gamma-indium monoselenide [#160] by DFT (r2SCAN) => r2SCAN band gap without spin-orbit coupling 0.84 eV [expt.: band gap 1.22 eV (modulated reflectance at room temperature)]